DFT results

| Crystal | Symmetry | Case | experimental value | Theory | Remark | Result |
|---|---|---|---|---|---|---|
| tetragonal magnesium zinc selenide MgZn$_{2}$Se$_{3}$(100) surface | I$\bar{4}$m2 | 10.1 Å slab | - | r²SCAN+D3(BJ) | - | surface energy 0.60 J/m² |
| rhombohedral La$_{2}$Ir$_{3}$Hg intermetallic | R$\bar{3}$m | - | - | r²SCAN+SOC | doubtful: it includes the strain energy of another functional's geometry | formation energy -0.56 eV per atom |
| orthorhombic Ti$_{6}$WAl$_{5}$ intermetallic | Cmmm | (010) surface, 18.5 Å slab | - | r²SCAN | - | surface energy 1.86 J/m² |
| rhombohedral CS$_{4}$Se$_{3}$Y$_{8}$ | R$\bar{3}$m | - | - | GGA-PBEsol | - | density of states within about 0.4 eV of the Fermi level 0.339 states/eV per atom |
| hexagonal hafnium tantalum boride HfTaB$_{4}$(11$\bar{2}$0) surface | P6/mmm | 9.3 Å slab | - | rMS-RPBEl | - | work function 4.65 eV |
| tetragonal titanium monosulfide(110) surface | I4$_{1}$md | 11.3 Å slab | - | HISS | - | theoretical smallest direct gap 0.887 eV |
| monoclinic TiV$_{5}$ intermetallic | C2/m | (110) surface, 10.9 Å slab | - | r²SCAN+rVV10 | - | density of states within about 0.2 eV of the Fermi level 1.336 states/eV per atom |
| tetragonal O$_{3}$SnTi | - | substitutional aluminum impurity at the tin site (Al$_\text{Sn}$), 25% Al substitution | undoped O3SnTi (R-3): band gap 1.82 eV (powder, diffuse reflectance) | HSE | - | theoretical widest gap near the Fermi level 1.630 eV; theoretical gap between filled and empty levels 0.640 eV; net spin moment of the cell 1 μB; largest spin moment on one atom 0.280 μB |
| Zr5Al2Sb | Fmmm | - | - | HSE | - | density of states within about 0.4 eV of the Fermi level 0.791 states/eV per atom |
| monoclinic Sr$_{3}$Al$_{2}$Sn$_{4}$ intermetallic | C2/m | (010) surface, 4.5 Å slab | - | v2-sregTM | doubtful: the gap is so narrow that the bands may be crossed or inverted | theoretical band gap 0.04 eV |
| rhombohedral Ti$_{2}$TaMo$_{2}$ intermetallic | R$\bar{3}$m | (0001) surface, 13.9 Å slab | - | LDA | - | density of states within about 0.2 eV of the Fermi level 1.158 states/eV per atom |
| hexagonal hafnium titanium telluride HfTi$_{2}$Te$_{3}$ | P$\bar{6}$2c | - | - | PET-OMat-S (machine-learned potential) | - | bulk modulus 92 GPa |